compound, symmetry, system, experiment, method, remark, result
MgCN₂, R3̄m, -, -, GW (G₀W₀@r2SCAN), -, calculated direct band gap 6.878 eV
PbGe₆Si, P3m1, -, -, PBEsol, -, atomic volume 24.4 Å³ per atom
SiO₂, C2, "(010)-plane biaxial strain: -2.4%, cell clamped out of plane", "unstrained SiO2 (amorphous, fused silica): band gap 9.0 eV (298 K)", GW (G₀W₀@HSE06), -, calculated band gap 9.35 eV
SrCaPt₂Ge₆, Amm2, -, -, PBEsol+U+SOC, -, electronic DOS in a window of about ±0.2 eV centered on the Fermi energy 0.303 states/eV per atom
MnTiF₆, Fm3̄m, -, -, PET-OMat-S (machine-learned potential), -, softest optical mode frequency at q = 0 (negative if unstable) -212.2 cm-1
wurtzite BeO, P63mc, +2.25% shear strain between [1-100] and [11-20], -, r2SCAN, -, total energy per atom referenced to zero strain 1.820 meV/atom; shear component of the stress tensor 3.785 GPa
SrCa2Sb2, P-3m1, -, -, r2SCAN, -, elastic modulus C13 22.61 GPa; elastic modulus C33 39.91 GPa; elastic modulus C44 25.46 GPa; Poisson's ratio (Hill) 0.263; longitudinal sound velocity v_l (polycrystalline) 3.934 km s⁻¹; transverse elastic wave velocity in the polycrystal 2.231 km s⁻¹
SbSF, Pnma, -, -, PET-MAD-S 1.6+D3(BJ) (machine-learned potential), -, atomic volume 18.7 Å³ per atom
Cu₂CdSiS₂Te₂, Fmm2, at 2 gigapascals, -, r2SCAN, -, unit cell dimension a 8.119 angstrom; b 8.191 angstrom; lattice parameter c 10.88 angstrom; D_calc 5.387 g/cm^3; ⟨d_NN⟩ 2.336 angstrom; mean Si-site bond distance (CN = 4) 2.326 angstrom
InGeSbS, P3m1, -, -, r2SCAN+D3(BJ), -, conduction-band effective mass 0.16 m0
Zr₄Nb₄Al₃Ga, Amm2, -, -, PET-MAD-S 1.6 (machine-learned potential), -, formation energy -0.38 eV atom⁻¹
Sc3Co2Ni, P4/mmm, -, -, LDA, -, magnetization M 0.05 μB/atom
TiN, P6̄m2, -, TiN (Fm-3m): volume 9.49 Å³/atom (diffraction), r2SCAN, -, atomic volume 9.8 Å³ per atom
Cu₂GeSSe₂, Cmc2₁, -, -, r2SCAN, doubtful, hole effective mass m_h* harmonically averaged over directions 1.014 m0
NbAu2, P6/mmm, at 8 GPa, -, LDA, -, electronic DOS in a window of about ±0.2 eV centered on the Fermi energy 0.294 states/eV per atom; Fermi-surface average of v_F 6.525 10⁵ m/s
cubic BP, -, uniaxial [110] strain of -2%, "BP (F-43m): smallest direct gap 4.25 eV (film, photo- and electroreflectance)", HSE06, -, calculated direct band gap 4.011 eV